PBEsol gives hexagonal close-packed silver (hexagonal close-packed starting structure) a density of states within about 0.2 eV of the Fermi level of 0.285 states/eV per atom, a Drude plasma energy (mean over directions) of 9.065 eV, a Drude plasma energy (in the basal plane) of 9.046 eV, a Drude plasma energy (along c) of 9.102 eV, a resistivity times mean free path, ρλ (mean over directions) of 8.212 10⁻¹⁶ Ω m² and a resistivity times mean free path, ρλ (in the basal plane) of 8.003 10⁻¹⁶ Ω m². In the lab, Ag (Fm-3m) shows a plasma energy of 9.1 eV (Drude model parameter), a plasma energy of 9.2 eV (optical constants) and a plasma energy of 9.01 eV (from infrared optical properties).
r²SCAN predicts that In$_{2}$NP (space group P$\bar{3}$m1) has an energy of formation of 0.34 eV/atom.
PBEsol predicts that Nb$_{3}$HfO$_{8}$ (space group Cmmm) has an energy of formation of -2.84 eV/atom.
r²SCAN gives AuAl (space group R-3m) a density of states within about 0.2 eV of the Fermi level of 0.323 states/eV per atom, a mean Fermi velocity of 11.15 10⁵ m/s, a shear modulus (Hill average) of 19.56 GPa, a Young's modulus (Hill average) of 55.51 GPa, an elastic constant C11 of 109.9 GPa and an elastic constant C12 of 98.62 GPa.